Calculated properties

HSE run on KGaTe2 (space group I4/mcm) finished: atomic volume = 33 Å³/atom
r²SCAN+rVV10 run on tetragonal CoRhCaP2 (space group I-4m2, no. 119) finished: DOS within ~0.2 eV of E_F = 0.448 states/eV per atom, spin polarisation near the Fermi level = 25.55 %, maximum site-projected spin moment = 1.081 μB
r²SCAN run on fct iron platinum, pressurized to 12 GPa finished: cell parameter a = 2.686 Å, unit-cell parameter c = 3.672 Å, density = 15.72 g/cm^3, average nearest-neighbor distance = 2.642 Å, shortest bond length from Fe to its first coordination sphere = 2.642 Å, d_max from Fe to its first coordination shell = 2.686 Å; vs observed: FePt (P4/mmm) at ambient pressure: a = 2.724, c = 3.72 Å (diffraction); FePt (tetraferroplatinum, tetragonal, P4/mmm) at ambient pressure: density 15.16 g/cm³
DD-r²SCANH run on orthorhombic Ga5Sb3Se3 (space group Pmm2, no. 25) finished: theoretical energy band gap = 0.9 eV